Calculated properties

[r2SCAN+D3(BJ)] Sn3Se2S4 (P-1): computed minimum direct energy gap = 1.516 eV
[r2SCAN] Li3ClI2 (Imm2), (100) slab, 6.4 Å thin film: computed minimum direct energy gap = 5.166 eV
[N12-SX] YCuSe2 (P3m1), (11-20) surface, 8.1 Å film: computed minimum direct energy gap = 2.576 eV
[r2SCAN] BaTa2O6 (C2/m), (110) surface, 14.3 Å film: computed minimum direct energy gap = 4.701 eV; vs experiment: bulk BaTa2O6 (tetragonal, P4/mbm): band gap = 3.8 eV
[PBEsol+SOC] CsGaBr4 (Pnma): computed minimum direct energy gap = 3.262 eV
[r2SCAN+rVV10] platinum tin molybdenum sulfide (PtSnMoS6) (P312), nanosheet, layer count 2: computed minimum direct energy gap = 0.325 eV
[HSE06] Ba2GeO2Te2 (P21/m): computed minimum direct energy gap = 1.522 eV
[HISS+SOC] magnesium beryllium zinc telluride (MgBeZnTe3) (P3m1), (11-20) slab, 8.5 Å thin film: computed minimum direct energy gap = 3.291 eV
[HSE12s] cadmium zinc sulfide (Cd3Zn2S5) (Imm2), (100) slab, 7.9 Å thin film: computed minimum direct energy gap = 3.006 eV
[HSE06] In2GaAsSb2 (I-4m2), (100) slab, 4.4 Å thin film: computed minimum direct energy gap = 1.434 eV
[HSE06+D3] Bi3Sb3S2Te7 (P1), nanosheet, 1 ML: computed minimum direct energy gap = 1.526 eV
[HSE06] In3PAs2 (Imm2), (100) slab, 6.4 Å thin film: computed minimum direct energy gap = 1.548 eV; vs experiment: bulk In3PAs2 (alloy, F-43m): band gap = 0.7 eV (0 K, transmission edge and photoluminescence)
[HSE06+D3] indium rhodium bromide (InRhBr6) (C2): computed minimum direct energy gap = 3.199 eV
[HSE06+D3] YSiTe3 (P-31m): computed minimum direct energy gap = 1.728 eV, direction-averaged hole mass m_h (harmonic mean) = 0.342 m₀
[OFR2] MgZn2P2, (11-20) film, about 8 Å thick (on the ordered crystal's own axes): computed minimum direct energy gap = 1.055 eV
[HSE06] InGeO3 (P-31m), (10-10) slab, 4.6 Å thin film: computed minimum direct energy gap = 2.314 eV
[EV93] AgGaO2 (Pna21): computed minimum direct energy gap = 0.796 eV; vs experiment: band gap = 2.18 eV (β, cristobalite structure)
[r2SCAN] MgSnPAs (Cc): computed minimum direct energy gap = 1.341 eV
[PBEsol] rubidium lanthanum selenide (RbLaSe2) (R-3m), (11-20) slab, 13.2 Å thin film: computed minimum direct energy gap = 2.010 eV
[HSEsol] barium tin sulfide (BaSnS3) (Pnma), (010) slab, 7.9 Å thin film: computed minimum direct energy gap = 2.382 eV
[HSE06+D3(BJ)] HfSnSSe3 (Pm), nanosheet, layer count 2: computed minimum direct energy gap = 1.355 eV
[HSE06] CdHg4S2Se3 (I-4m2), (100) slab, 8.5 Å thin film: computed minimum direct energy gap = 1.452 eV
[GLLB-SC] potassium yttrium telluride (KYTe2) (R-3m): computed minimum direct energy gap = 3.619 eV
[HISS+SOC] lanthanum zinc platinum oxide (La2ZnPtO6) (R-3): computed minimum direct energy gap = 4.488 eV